| Crystal | Symmetry | Case | Functional | Remark | Result | expt. |
|---|---|---|---|---|---|---|
| FePd3Ni4 | I4/mmm, tetragonal | - | PBEsol | - | DOS within ~0.2 eV of E_F 0.994 states/eV per atom; spin polarization around the Fermi energy -61.35 %; largest single-site spin moment (m_max) 2.968 μB; magneto-crystalline anisotropy energy per atom (positive values indicate an easy axis) -0.031 meV/atom; MAE density (easy axis if positive) -0.406 MJ/m³; orbital magnetic moment μ_L of the most magnetic species 0.053 μB | - |
| KFeO3 | Pm-3m | on the lattice of KOsO3 | r2SCAN+SOC | - | DOS within ~0.2 eV of E_F 0.342 states/eV per atom; largest single-site spin moment (m_max) 3.091 μB; maximum absolute local orbital moment 0.010 μB | - |
| AgCdSbS4 | I-4, tetragonal | - | r2SCAN | - | theoretical E_g 1.49 eV | - |
| monoclinic Cr5Te8 | C2/m | - | AM05 | - | cell volume per atom 24.0 Å³/atom | - |
| Ti4Rh4Sb3As | P-43m | - | r2SCAN | - | energy at which optical absorption first reaches 10 per micrometre 1.917 eV; optical reflectance for 589 nm light 57.70 %; n(589 nm) 6.758; extinction coefficient κ (λ = 589 nm) 1.927; n(193 nm) 1.576; extinction coefficient κ (λ = 193 nm) 2.342 | - |
| Re5Ga | Cmmm | on the lattice of Mn5Ga | r2SCAN | - | DOS within ~0.2 eV of E_F 0.534 states/eV per atom | - |
| C6H4ClBi3 | P-1, triclinic | - | r2SCAN+D3(BJ) | - | cell volume per atom 17.1 Å³/atom | - |
| Cs2HgSnS4 | C2, monoclinic | - | r2SCAN | - | lattice parameter a 10.71 Å; b 8.826 Å; c-axis lattice parameter 7.467 Å; ρ 4.501 g/cc; average nearest-neighbor distance 2.662 Å; conventional unit-cell parameter β 131.8 ° | - |
| LaPt4CuGa2 | C2/m, monoclinic | +1.5% (001) biaxial strain | SevenNet-l3i5 (machine-learned potential) | - | cell volume per atom 17.8 Å³/atom | - |
| Sc2Ti3N4 | P-3m1, trigonal | (0001) plane strained biaxially by +2%, remaining dimensions unchanged | r2SCAN | - | average nearest-neighbor distance 2.164 Å; distance from titanium to the closest atom in its first coordination shell 2.123 Å; maximum first-shell bond length around titanium 2.160 Å | - |
| B2 RhFe | Pm-3m | on the lattice of RhGa | WC | - | DOS within ~0.2 eV of E_F 1.091 states/eV per atom; average band velocity magnitude at E_F 2.924 10⁵ m/s; spin polarization around the Fermi energy -80.37 %; largest single-site spin moment (m_max) 3.203 μB | unstrained RhFe (CsCl type, Pm-3m): ordered moment = 3.2 μB (for Fe, ferromagnetic phase, above transition, neutron diffraction) |
| Zr2N2Te | P-3m1, trigonal | [11-20] axis strained uniaxially by +1.5% | r2SCAN | - | mean transverse normal strain -0.457 % | - |
| BaCaMg4Bi4 | Cmmm, orthorhombic | - | PBEsol | - | ΔE_f -0.54 eV/atom | - |
| Y2AuMg | Fm-3m | - | PBEsol | - | compression modulus 68 GPa | - |
| BaCrS2 | P4/nmm, tetragonal | -3% (001) biaxial strain | TM | - | theoretical E_g 0.00 eV | - |
| Nb5Mo3 | P4/mmm, tetragonal | [001] axis strained uniaxially by -1.6% | PBEsol | - | DOS within ~0.2 eV of E_F 0.775 states/eV per atom; strain-induced change in total energy 4.138 meV/atom; σ (uniaxial, tension positive) -4.872 GPa | - |
| CuGe4 | P3121, trigonal | - | PBEsol | - | ΔE_f 0.15 eV/atom | - |
| Ni2Pd4Co3In3 | P3m1, trigonal | - | rSCAN | - | theoretical E_g 0.00 eV | - |
| CsMoSeO6 | P312, trigonal | - | SOGGA | - | DOS within ~0.2 eV of E_F 0.188 states/eV per atom | - |
| Sn3GeN2 | P63/mmc, hexagonal | - | HSE06 | doubtful: it includes the strain energy of another functional's geometry | ΔE_f 0.57 eV/atom | - |
| Hf4Ni4BiSb3 | P21/m | - | HSE06+D3(BJ) | doubtful: it includes the strain energy of another functional's geometry | energy relative to the Fmm2 ordering 0.198 meV/atom | - |
| BaAgSeF | P4/nmm | - | r2SCAN | - | compression modulus 53 GPa | - |
| RuNi3Ge2Si2 | Amm2, orthorhombic | [010] axis strained uniaxially by +1% | SG4 | - | DOS within ~0.2 eV of E_F 0.202 states/eV per atom | - |
| C2H3AuClN | P21/m, monoclinic | under 0.5 GPa pressure | r2SCAN+D3(BJ) | doubtful | m_e* 1.05 m0 | - |
| Pt5PbGe | P4/mmm, tetragonal | - | r2SCAN | - | cell volume per atom 16.9 Å³/atom | - |
| Pt2Co2GeSi3 | Pm | +3.6% shear strain between [001] and [010] | PBEsol | - | DOS within ~0.2 eV of E_F 0.233 states/eV per atom; strain-induced change in total energy 6.288 meV/atom; tangential stress 4.159 GPa | - |
| EuCo2Sb2 | I4/mmm, tetragonal | - | SevenNet-l3i5 (machine-learned potential) | - | lowest zone-centre optic mode frequency (negative when imaginary) -52.72 cm^-1 | - |
| Cs2NiTeO6 | P-3m1, trigonal | - | HSE06 | - | theoretical E_g 3.02 eV | - |
| AgGaS2 | R-3m | - | r2SCAN | - | ρ 5.656 g/cc; average nearest-neighbor distance 2.548 Å; lattice parameter a 3.569 Å; c-axis lattice parameter 19.30 Å; average of the 6 shortest interatomic distances from the Ga site 2.476 Å | AgGaS2 (I-42d): density = 4.58 g/cm³ |
| C4H10N2O4 | Pccn, orthorhombic | +1% (010) biaxial strain | rVV10 | - | cell volume per atom 8.6 Å³/atom | unstrained C4H10N2O4 (Pccn): volume = 8.60 Å³/atom (293 K, diffraction) |
| Ge3SiC6 | R3m, rhombohedral | - | TPSS | - | DOS within ~0.2 eV of E_F 0.136 states/eV per atom | - |
| PdNi8CuSn2 | P3m1, trigonal | - | r2SCAN+rVV10 | - | DOS within ~0.4 eV of E_F 1.094 states/eV per atom | - |